1. Al3BN2P2 in Cm, no. 8: r²SCAN calculated minimum direct band gap 0.763 eV
2. Be3HgS3Se in R3m, no. 160, under uniaxial strain of +2% in the [11-20] direction, other dimensions fixed: HSE calculated E_gap 2.3 eV
3. chalcopyrite GeP2Zn in I-42d, no. 122, applied [100]–[001] shear of +2.25%: HISS+SOC calculated minimum direct band gap 2.248 eV [lab value: unstrained GeP2Zn (chalcopyrite, I-42d): smallest direct gap 2.37 eV (300 K, A transition, pseudodirect material)]
4. HfMoN3Ti in P-3m1, no. 164: PET-OMAD-S (machine-learned potential) bulk modulus 264 GPa
5. Ag2BaLaSn2 in P-3m1, no. 164: GGA-PBEsol c33 57.28 GPa, c44 22.77 GPa, polarization-averaged intraband plasma energy 2.664 eV, unscreened plasma energy in the basal plane 2.946 eV, c-axis Drude plasma frequency 1.984 eV, mean ρ_0 × λ over crystal directions 33.53 10⁻¹⁶ Ω m²
6. InMgSc2 in P4/mmm, no. 123: GGA-PBEsol room-temperature resistivity 27 μΩ-cm
7. Br4Si in I-42m, no. 121: HSE06+D3 calculated E_gap 5.5 eV
8. HgSeTe4Zn4 in I-4, no. 82: Stillinger-Weber (force field) lowest q = 0 optical phonon frequency ν_opt (minus sign if imaginary) 71.58 cm^-1
9. MoN3TiZr in Imm2, no. 44: DFT-LDA N(E) within ~0.2 eV of E_F 0.438 states/eV per atom
10. VCo2Al in Fm-3m: GGA-PBEsol formation enthalpy -0.4 eV per atom
11. Pd2YZr in Amm2, no. 38: r²SCAN volume 21 Å³ per atom
12. ilmenite-type LiNbO3 in R-3, -1% biaxial strain in the (11-20) plane: r²SCAN volume 11 Å³ per atom [lab value: unstrained LiNbO3 (R-3): volume 11.26 Å³/atom (diffraction)]
13. AgZn2 in P-3m1, no. 164, fixed PtZn2 cell: GGA-PBEsol (remark: without LO-TO splitting) highest phonon wavenumber at q = 0 (without LO–TO splitting) 220 cm^-1
14. Br2ClHRb4 in P2/m, no. 10: HSE crystal density 2.960 g cm⁻³, average nearest-neighbor distance 3.289 Å, lattice parameter a 8.199 Å, b-axis lattice constant 4.737 Å, unit-cell parameter c 8.236 Å, angle between the a and c axes of the conventional cell 109.3 degrees
15. BaSr3Mg2Sb2As2 in Cm: DFT-LDA formation enthalpy -1.0 eV per atom
16. YZn2SbO6 in R3: r²SCAN (remark: doubtful) directionally averaged hole effective mass (harmonic mean) 4.217 m₀
17. AgGaZn2 in P4/mmm, no. 123: GGA-PBEsol (remark: without LO-TO splitting) highest phonon wavenumber at q = 0 (without LO–TO splitting) 166 cm^-1
18. RuTiZr2 in I4/mmm, no. 139: GGA-PBEsol (remark: without LO-TO splitting) highest phonon wavenumber at q = 0 (without LO–TO splitting) 252 cm^-1
19. Ba2IrCu in R3m, +0.75% biaxial strain in the (0001) plane: HSE (remark: doubtful) avg. Fermi velocity v_F 3.145 10⁵ m/s
20. dolomite C2CaMgO6 in R-3, no. 148: r²SCAN (remark: without LO-TO splitting) highest phonon wavenumber at q = 0 (without LO–TO splitting) 1454 cm^-1 [lab value: highest zone-centre phonon 1441 cm⁻¹ (295 K, Raman)]
21. Al3IrNiRu in P4mm, no. 99: GGA-PBEsol lowest q = 0 optical phonon frequency ν_opt (minus sign if imaginary) 108.4 cm^-1, ab-plane electron-phonon resistivity at room temperature 7.861 μΩ-cm, ρ_ph(300 K) along c 8.290 μΩ-cm, EPC constant λ 0.168, mean free path l_e of conduction electrons at room temperature 24.25 nm
22. AuNb2Ta2 in C2/m, no. 12: WC N(E) within ~0.4 eV of E_F 0.933 states/eV per atom
23. MoH in P63/mmc: r²SCAN volume 9 Å³ per atom
24. Ag2CdSeSiTe3 in Cm, no. 8: SevenNet-l3i5 (machine-learned potential) volume 31 Å³ per atom